DFT results

## orthorhombic TlGaSe₂ [Pmn2₁]
DFT (PBEsol) results
volume: 24.5 Å³ per atom
experimental value: TlGaSe2 (I4/mcm): volume = 26.01 Å³/atom (diffraction)

## Cs2GaF5 [P4/mmm]
PBEsol+D3(BJ) results
energy of formation: -2.85 eV per atom

## Co2GaGe [Fm-3m], +4.5% biaxial strain in the (001) plane, other dimensions held
rev-vdW-DF2 results
net moment: 0.31 μB per atom

## Al4Se5S [P1]
hybrid DFT (HSE06) results
highest zone-centre vibration of the computed cell: 431.9 cm⁻¹
energy of mixing from Al2Se3 and Al2S3 in the Cc structure: 5.833 meV/atom

## orthorhombic Ta₄Nb₄MnFe [Cmmm]
hybrid DFT (HSE06) results
remark: doubtful: the cells may be in different spin or electronic states, so their differences needn't come from the stated change
energy of mixing from Ta2Nb2Mn and Ta2Nb2Fe in the I4/mmm structure: 51.19 meV/atom

## Sr2STe [R-3m]
DFT (PBEsol) results
shear modulus (Hill average): 27.12 GPa
Young's modulus (Hill average): 67.24 GPa
elastic constant C11: 76.13 GPa
elastic constant C12: 22.85 GPa
elastic constant C13: 29.90 GPa

## Cs3ReO4 [I-42m]
r2SCAN+D3(BJ) results
remark: without LO-TO splitting
top optical phonon: 856 cm⁻¹

## tetragonal TiCu₃In₂ [P4/mmm]
DFT (PBEsol) results
energy of formation: 0.00 eV per atom

## trigonal PbVAsO₆ [P312]
r2SCAN+rVV10 results
remark: doubtful
mean electron mass: 1.40 electron masses

## Si3H12GaN [R3m]
r2SCAN+D3(BJ) results
energy of formation: -0.07 eV per atom

## Pt2CoAl3 [P4/mmm], +0.75% uniaxial strain along [110]
DFT (r2SCAN) results
volume: 13.4 Å³ per atom

## orthorhombic Hf₂TaNbGe₂ [Immm]
DFT (PBEsol) results
volume: 17.8 Å³ per atom

## HfTiGe2Te2 [P4mm]
DFT (PBEsol) results
volume: 19.7 Å³ per atom

## rhombohedral GaAl₃NAs₃ [R3m]
AM05 results
density of states within about 0.2 eV of the Fermi level: 0.070 states/eV per atom

## hexagonal GeSe₂ [P6₃mc], under biaxial strain of -4.5% in the (0001) plane
DFT (r2SCAN) results
calculated band gap: 0.00 eV
experimental value: unstrained GeSe2 (amorphous): optical gap = 2.24 eV (298 K, approximate)

## orthorhombic WCo [Pmma], +1.5% (001) biaxial strain, out-of-plane dimension fixed
DFT (r2SCAN) results
remark: doubtful
energy relative to the unstrained cell: 12.58 meV/atom